Computed values

formula, space group, system, functional, remark, result, experimental value
Al1 Na3 Te3, P21/c, -, r2SCAN+rVV10, -, formation energy -0.96 eV per atom, -
Hf1 O6 Sr4, R-3c, -, DFT-r2SCAN, -, shear modulus 52 GPa; Young's modulus 132 GPa, -
K2HgSnS4, I-42m, -, DFT-r2SCAN, -, density 4.20 g/cm³; energy above competing phases 0 meV/atom; cohesive energy 3.04 eV/atom, -
MgCd2ZnTe4, I-4, -, HSE06+D3, -, theoretical band gap 2.28 eV, -
Fe2 Ge1, P-3m1, "double counting: fixed, bands: r2scan, kelvin: 600", "r2SCAN+DMFT at 600 K with a fixed double counting, paramagnetic", -, paramagnet's gap by DMFT 0.0 eV; paramagnet's largest lasting local moment along one axis by DMFT 2.36 μB; largest instantaneous local moment along one axis by DMFT 2.63 μB, -
As4 Hg1 Mg1 Sn2, I-4, -, r2SCAN+rVV10, -, density 5.71 g/cm³; energy above competing phases 13 meV/atom; cohesive energy 2.93 eV/atom, -
Al3 Fe4 Ti2, R-3m, -, DFT-PBEsol, -, volume 13.1 Å³ per atom, -
Na5 O6 Re1, C2/m, -, DFT-r2SCAN, -, volume 11.8 Å³ per atom, volume 10.83 Å³/atom (diffraction)
NaGeSbO5, C2/c, -, DFT-r2SCAN, -, density 5.00 g/cm³; energy above competing phases -18 meV/atom; cohesive energy 4.53 eV/atom, -
Al2 Hf6 Ni1, P-62m, "(10-10) slab, spin polarization neglected", DFT-r2SCAN, -, work function 4.10 eV, -
double perovskite Sr2GdRuO6, -, -, DFT-r2SCAN, not an altermagnet, spin polarisation of a current along its best direction 0.00 %; largest altermagnetic splitting 0.00 eV; mean altermagnetic splitting 0.000 eV, -
Ca4 Ga8 Mg1 O17, C2, spin polarization neglected, r2SCAN+U, -, volume 11.3 Å³ per atom, -